First-principles data

With r2SCAN+D3(BJ), we obtain for rhombohedral NbTi2Se6 in R-3 a ρ_calc of 5.604 g/cc, a nearest-neighbor distance averaged over all atoms of 2.556 angstrom, a lattice parameter a of 6.085 angstrom, a length of lattice vector c of 18.36 angstrom and a mean bond length at the Ti site for 6-fold coordination of 2.552 angstrom. Calculations on delafossite CuAlO2 in R-3m with r2SCAN (remark: without LO-TO splitting) yield an ω_max(Γ) of 773 cm⁻¹. Experimentally, it has a highest zone-centre phonon of 767.2 cm⁻¹ (rhombohedral delafossite, Raman spectroscopy). Calculations on KCd2InTe2Se2 in Fmm2 with LDA (remark: doubtful: it includes the strain energy of another functional's geometry) yield a ΔH_mix relative to KCd2InSe4 (I-42m) and KCd2InTe4 (I-42m) of -12.29 meV atom⁻¹. Calculations on cubic FeV3 in Pm-3n with TM yield an electronic DOS in a window of about ±0.2 eV centered on the Fermi energy of 0.803 states/eV per atom.